First-principles data

Q: What does LDA give for PtPdTe4O10 in P-1, no. 2 (remark: doubtful: the gap is so narrow that the bands may be inverted)?
A: The harmonic mean of the directional hole effective masses is 2.395 m_e.

Task: estimate the vdW-DF result for CoNiO2 in R-3m, no. 166.
Answer: computed Eg 0.00 eV

Task: estimate the PBEsol result for Ni6PtCo3Fe2 in Pm, no. 6 ((010) biaxial strain, ε = -1%).
Answer: DOS near EF (about ±0.4 eV) 1.077 states/eV per atom, spin polarization around the Fermi energy -49.83 %, largest atomic spin magnetic moment 2.724 μB, strain energy Es 1.822 meV atom⁻¹ and average in-plane stress (tensile positive) -2.807 GPa

Q: What does LDA give for ordered In0.5Ga0.5N in P3m1, no. 156 (under uniaxial strain of -4.5% in the [1-100] direction)?
A: The frequency of the lowest Γ-point optical mode (negative values denote imaginary frequencies) is 96.08 cm⁻¹.

Task: estimate the RPBE result for gamma-Si3N4 in Fd-3m, no. 227 (under 1.5 GPa pressure).
Answer: volume 8.5 Å^3/atom
In experiments on Si3N4 (P63/m) at ambient pressure, the volume is 10.39 Å³/atom (200 K, diffraction).

Task: estimate the MACE-MPA-0 (machine-learned potential) result for Ga6N5P in Cm, no. 8 ((001) biaxial strain, ε = +4.5%).
Answer: volume 13.8 Å^3/atom

Q: What does r²SCAN give for cotunnite (PbCl2) in Pnma (+2.25% biaxial strain in the (010) plane, other dimensions held)?
A: The harmonic mean of the directional hole effective masses is 8.421 m_e.

Q: What does PET-OMAD-S (machine-learned potential) give for Sc2CaSi2 in P4mm, no. 99?
A: The elastic constant C44 is 2.05 GPa.

Task: estimate the r²SCAN result for tetragonal SnK2Cl6 (under uniaxial strain of +3% in the [001] direction).
Answer: computed Eg^dir 3.346 eV

Task: estimate the LDA result for cubic TiSrO3 ((001) biaxial strain, ε = -3%).
Answer: computed Eg 1.64 eV
In experiments on unstrained TiSrO3 (Pm-3m), the band gap is 3.2 eV (298 K).

Task: estimate the rev-vdW-DF2 result for SnGe3Se2Te2 in Pm.
Answer: volume 26.7 Å^3/atom

Q: What does PBEsol give for InAlSb2 in P3m1?
A: The harmonic mean of the directional hole effective masses is 0.083 m_e.

Task: estimate the PET-MAD-S 1.6+D3(BJ) (machine-learned potential) result for PbSiC2 in R3m, no. 160.
Answer: volume 14.0 Å^3/atom

Task: estimate the PBEsol result for ordered Zr0.2Ti0.8N in I4/m, no. 87.
Answer: volume 9.9 Å^3/atom

Q: What does GFN1-xTB (tight binding) give for Bi3Te2Se in P3m1, no. 156?
A: The frequency of the lowest Γ-point optical mode (negative values denote imaginary frequencies) is 11.70 cm⁻¹.

Q: What does PBE give for ordered Na3OBr0.5I0.5 in P4/mmm, no. 123?
A: The lattice parameter along the a axis is 4.675 Å, the c-axis lattice parameter is 9.350 Å, the ρ is 3.062 g/cm³, the avg. NN distance rNN is 2.519 Å, the shortest I–X distance (X in the first shell) is 3.306 Å and the maximum first-shell bond length around iodine is 3.354 Å.

Q: What does r²SCAN give for MgHg4S5 in I-4 (remark: doubtful)?
A: The computed Eg is 0.56 eV.

Task: estimate the PBEsol result for zinc blende CdS in F-43m, no. 216.
Answer: Voigt–Reuss–Hill shear modulus 17.50 GPa, E_VRH 47.95 GPa, elastic constant C11 74.11 GPa, elastic constant C12 54.84 GPa and elastic constant C44 26.09 GPa
Measurements on CdS (P63mc) find a shear modulus of 15 GPa and a Young's modulus of 42 GPa.

Task: estimate the PBE0@PBE result for villiaumite (NaF) (+2% biaxial strain in (111), no Poisson relaxation).
Answer: computed Eg 8.78 eV
When unstrained NaF (Fm-3m) is measured, the band gap is 11.5 eV.

Task: estimate the PET-OMAD-S (machine-learned potential) result for Si8C7Ge in Pm, no. 6 ((001) biaxial strain, ε = -0.5%).
Answer: volume 11.3 Å^3/atom

Task: estimate the PET-OMAD-S+D3(BJ) (machine-learned potential) result for ordered InSe0.5S0.5 in R3m, no. 160 (under 6 GPa pressure).
Answer: frequency of the lowest Γ-point optical mode (negative values denote imaginary frequencies) 38.74 cm⁻¹

Q: What does PET-OMAD-S (machine-learned potential) give for TiSiC2 in P63mc?
A: The elastic constant C44 is 49.82 GPa, the Hill-averaged Poisson ratio is 0.309, the longitudinal sound velocity vl (polycrystalline) is 8.926 km s⁻¹, the transverse sound velocity vt of the polycrystalline aggregate is 4.692 km s⁻¹ and the θD from the mean sound velocity is 689.4 K.

Task: estimate the PBEsol result for TiTaN2 in P-6m2, no. 187.
Answer: DOS near EF (about ±0.2 eV) 0.635 states/eV per atom and average vF 2.588 10⁵ m/s

Q: What does optB88-vdW give for Ga2AlN3 in Immm?
A: The harmonic mean of the directional hole effective masses is 0.586 m_e.

Q: What does PBE give for Sn2HfPb3O9 in Cmmm, no. 65?
A: The volume is 14.2 Å^3/atom.

Task: estimate the PW91 result for Ag (remark: doubtful).
Answer: DOS near EF (about ±0.2 eV) 0.274 states/eV per atom

Task: estimate the PBEsol result for ordered Ta0.5Nb0.5As0.5P0.5 in Imm2, no. 44 ((001) biaxial strain, ε = +2%).
Answer: DOS near EF (about ±0.2 eV) 0.175 states/eV per atom

Task: estimate the MACE-MPA-0 (machine-learned potential) result for NiCoFeMn in P2/m, no. 10 ((001) biaxial strain, ε = -2.25%).
Answer: volume 10.8 Å^3/atom

Q: What does PBE give for Ni4Zr3Si6 in I4/mmm, no. 139?
A: The volume is 14.7 Å^3/atom.

Q: What does SevenNet-0 (machine-learned potential) give for Ti2ZrBa3O9 in Pmm2, no. 25 ((001) biaxial strain, ε = +3.6%)?
A: The strain energy Es is 29.27 meV atom⁻¹ and the average in-plane stress (tensile positive) is 8.799 GPa.

Task: estimate the PET-OMat-S (machine-learned potential) result for PNbO4 in Cmmm (remark: without LO-TO splitting).
Answer: highest phonon wavenumber at q = 0 (without LO–TO splitting) 791 cm⁻¹

Q: What does PBEsol give for NbVN2 in P-6m2, no. 187 (+3% biaxial strain in (11-20), no Poisson relaxation)?
A: The computed Eg is 0.00 eV.